First-principles data

compound, symmetry, system, experiment, theory, result
Rb2MoO4, #62, -, Rb2MoO4 (C2/m): volume 20.24 Å³/atom (diffraction), HSE06, volume 21.6 Å³/atom
(11-1)-oriented YS2 surface, #12, -, -, r²SCAN, surface energy 0.53 J/m2
C-type Y2O3, -, -, band gap 5.6 eV (approximate), r²SCAN, computed least direct gap 4.70 eV
Ba4ZrO6, #167, W_{Zr}, -, the study of a defect in HSE06 (with r2SCAN's lattice and size correction), "defect's donor level by HSE06, below the conduction-band bottom 0.92 eV; defect's acceptor level by HSE06, above the valence-band top 3.88 eV; defect's deepest level by HSE06, from the nearer band edge 1.49 eV"
SmHf2Rh3, P4/mmm, -, -, PBEsol, bulk modulus 151 GPa
K2(H3PO4)(SeO4), Pc, -, -, HSE06, formation energy -1.55 eV/atom
NaIr2O6, #162, -, -, r²SCAN, formation energy -0.95 eV/atom
(110)-oriented alpha-ThSi2-type LaGe2 surface, -, slab: large, -, r²SCAN, adsorption energy of H by r2SCAN 0.099 eV
Sc5Sn, #63, -, -, r²SCAN, largest atomic moment 0.55 μB; magnetisation 0.21 T; size of the spin polarisation at Fermi level 10 %; lead of parallel spins over the best other order 8 meV per magnetic atom
CaO2, #205, -, -, DD-r2SCANH, excess of the least direct gap over the band gap by DD-r2SCANH 0.00 eV
Y3AlO, #221, -, -, r²SCAN, formation energy -1.48 eV/atom
Ba3Ag11, #71, -, -, r2SCAN-L, magnetic moment 0.00 μB/atom